* ErPO₄ in I4₁/amd: AM05 lattice constant a 6.852 Å, lattice constant c 5.954 Å [experimental value: a = 6.863, c = 6.007 Å (zircon)]
* Na2WO4 in Fd-3m: DFT-LDA lattice constant a 8.931 Å [experimental value: a = 9.108 Å (spinel)]
* Cr5B3 in I4/mcm: r2SCAN0 lattice constant a 5.486 Å, lattice constant c 10.089 Å [experimental value: a = 5.473, c = 10.079 Å (single crystal, 294 K, single-crystal X-ray diffraction)]
* YNiAl in P-62m: rVV10 lattice constant a 6.977 Å, lattice constant c 3.936 Å [experimental value: a = 7.045, c = 3.845 Å (hexagonal ZrNiAl type, 300 K, powder XRD)]
* AgTlTe₂ in I4̄m2: r2SCAN meta-GGA lattice constant a 3.572 Å, lattice constant c 18.778 Å [experimental value: a = 3.92, c = 15.22 Å (298 K)]
* RbAuCl4 in C2/c: vdW-DF2 lattice constant a 12.534 Å, lattice constant b 5.891 Å, lattice constant c 10.225 Å, cell angle β 102.03 degrees [experimental value: b = 5.902 Å (crystal structure determination, on the paper's own axes)]
* Ni₂YB₂C in I4/mmm: GGA-PBE lattice constant a 3.541 Å, lattice constant c 10.426 Å [experimental value: a = 3.53, c = 10.57 Å (body-centered tetragonal, single crystal, x-ray diffraction)]
* VOCl in Pmmn: r2SCAN+U+rVV10 lattice constant a 3.310 Å, lattice constant b 3.753 Å, lattice constant c 7.917 Å [experimental value: a = 3.295 Å (powder X-ray Rietveld refinement, on the paper's own axes)]